Computed values

crystal & symmetry & system & method & remark & result & expt. \\
\hline
As$_2$Fe$_2$K & No. 139 & -4.5% strain applied along the [110] axis & r2SCAN & - & magnetic moment per atom 0.60 μB/atom & - \\
C$_4$HfNbTa$_2$ & No. 160 & - & r2SCAN & - & cell volume per atom 11.5 Å³ per atom & - \\
Li$_3$PS$_2$Se$_2$ & No. 42 & -4.5% [001] uniaxial strain, lateral dimensions fixed & rSCAN & - & computed VBM–CBM gap 1.96 eV & - \\
Na2SnPbI6 & P4/m & - & PET-OMAD-S (machine-learned potential) & without LO-TO splitting & ω$_{max}$(Γ) 107 1/cm & - \\
WMoS2Te2 & - & sheet, +3% biaxial strain in its plane & SCAN & - & computed minimum vertical band gap 1.030 eV & - \\
BaCaHf$_2$O$_6$ & No. 225 & lattice parameters set to BaCaTi$_2$O$_6$ values & r2SCAN & - & average nearest-neighbor distance 2.127 Å; ⟨d⟩ from the Hf site to its 6 NNs 1.964 Å & - \\
CMoSi & No. 107 & - & PBEsol & - & E$_{form}$ 0.32 eV atom⁻¹ & - \\
cubic F$_2$Sr & No. 225 & +1% biaxial strain parallel to (001) & PBE & - & cell volume per atom 16.9 Å³ per atom & unstrained F2Sr (Fm-3m): volume 15.54 Å³/atom (diffraction) \\
CdO$_2$Sn & No. 107 & - & MACE-MPA-0 (machine-learned potential) & - & E$_{form}$ -1.29 eV atom⁻¹ & - \\
HfO$_4$Pb & No. 65 & - & PBE & - & density 9.096 g/cm³; average nearest-neighbor distance 2.113 Å; lattice parameter a 7.036 Å; b-axis length 7.059 Å; cell length c 3.306 Å; ⟨d⟩ from the Pb site to its 6 NNs 2.199 Å & - \\
Al$_2$AsIn$_2$P$_3$ & No. 160 & -3.6% biaxial strain parallel to (0001) & PBE & - & computed VBM–CBM gap 1.00 eV & - \\
BaO$_9$Pb$_2$Zr$_3$ & No. 38 & +3% strain applied along the [100] axis & PBEsol & - & strain energy 8.561 meV/atom; uniaxial stress σ (positive in tension) 6.362 GPa & - \\
WMoSeTe3 & P3m1 & - & PBE & - & computed minimum vertical band gap 0.688 eV & - \\
MgAgZn2 & Fm-3m & at 12 GPa & PET-MAD-S 1.6 (machine-learned potential) & - & cell volume per atom 14.1 Å³ per atom & - \\
CsYAg8 & C2/m & - & PBE & - & cell volume per atom 28.2 Å³ per atom & - \\
GaAl2P3 & I-4m2 & +2% biaxial strain in the (100) plane & rSCAN & - & harmonic mean of the directional hole effective masses 0.317 m0; strain energy 9.490 meV/atom; average in-plane normal stress (+ tensile, − compressive) 3.712 GPa & - \\
Co$_2$F$_8$K$_3$Na & No. 164 & - & PBE+U & - & computed k-mesh bandgap (can be wider than the actual bandgap, values under 0.1 eV given as 0) 3.35 eV & - \\
LiHgCl3 & Pm-3m & - & r2SCAN & - & E$_{form}$ -0.94 eV atom⁻¹ & - \\
Cu$_2$NiO$_4$ & No. 74 & - & MACE-MPA-0 (machine-learned potential) & doubtful: it relaxed to a cell whose proportions differ from the given one's by over 8% & cell volume per atom 10.2 Å³ per atom & - \\
KLaO$_6$Ti$_2$ & No. 123 & - & PBEsol & - & E$_{form}$ -3.14 eV atom⁻¹ & - \\
ordered In$_2$S$_{2.5}$Se$_{0.5}$ & No. 5 & - & LDA & - & incompressibility 83 GPa & - \\
cubic perovskite CdO$_3$Ti & No. 221 & - & MACE-MPA-0 (machine-learned potential) & - & cell volume per atom 11.8 Å³ per atom & volume 10.55 Å³/atom (diffraction) \\
ordered Sc$_{0.5}$Al$_{0.5}$N & No. 166 & lattice parameters set to InAlN$_2$ values & r2SCAN & - & computed VBM–CBM gap 1.31 eV & - \\
AgClLaN & No. 160 & - & r2SCAN & - & harmonic mean of the directional hole effective masses 1.242 m0 & - \\
δ-AlHO$_2$ & No. 58 & - & PBE0 & - & computed VBM–CBM gap 8.69 eV & - \\
PbSiSn$_2$ & No. 160 & +2% strain applied along the [0001] axis & r2SCAN & - & computed VBM–CBM gap 0.00 eV & - \\
BiSbTe3 & C2 & - & PET-MAD-S 1.6 (machine-learned potential) & doubtful: it relaxed to a cell whose proportions differ from the given one's by over 8% & cell volume per atom 37.4 Å³ per atom & - \\
ThSbTe & P4/nmm & - & r2SCAN & - & computed VBM–CBM gap 0.00 eV & - \\
C$_2$TaV & No. 123 & - & r2SCAN & - & incompressibility 322 GPa & - \\
GaAlAs2 & P3m1 & at 0.5 GPa & HSE06@PBE & - & computed minimum vertical band gap 1.300 eV & - \\
Mo$_2$N$_5$Zr$_3$ & No. 166 & -0.5% biaxial strain parallel to (0001) & PBEsol & - & strain along the (0001) plane normal 0.523 % & - \\
Co$_2$Fe$_3$ & No. 69 & -2% biaxial strain parallel to (100) & MACE-MPA-0 (machine-learned potential) & - & strain energy 5.078 meV/atom; average in-plane normal stress (+ tensile, − compressive) -3.338 GPa & - \\